crystal; symmetry; case; experiment; theory; cell volume per atom [Å³ per atom]
orthorhombic Ag₂CoSi₂O₆; No. 43; -; -; PBE+U; 14.1
orthorhombic SnMoO₄F₂; No. 47; at a pressure of 2 GPa; -; DFT (PBE); 15.4
orthorhombic GeSiO₃; No. 38; -; -; DFT (PBE); 12.2
Mn3Ge; Pm-3m; -; -; PET-OMat-S (machine-learned potential); 12.2
trigonal GeBi₂Sb₂Te₇; No. 156; under biaxial strain of -1% in the (0001) plane; -; rev-vdW-DF2; 32.2
tetragonal SnSi₄Ge₅; No. 119; under biaxial strain of -2.4% in the (001) plane; -; GFN1-xTB (tight binding); 23.4
tetragonal CeRuPO; No. 129; at a pressure of 15 GPa; -; MACE-MPA-0 (machine-learned potential); 14.6
trigonal NbWMo₂S₈; No. 156; -; -; GFN1-xTB (tight binding); 17.1
orthorhombic Co₂FeAl; No. 65; -; -; PET-OMat-S (machine-learned potential); 11.6
orthorhombic TiNbSi₂; No. 47; [010] axis strained uniaxially by +3%; -; DFT (PBE); 15.4
hcp Na; -; -; volume = 37.81 Å³/atom (5 K, diffraction); DFT (PBEsol); 36.3
trigonal W₂SSeTe₂; No. 156; under biaxial strain of +3% in the (0001) plane; -; r2SCAN+D3(BJ); 23.2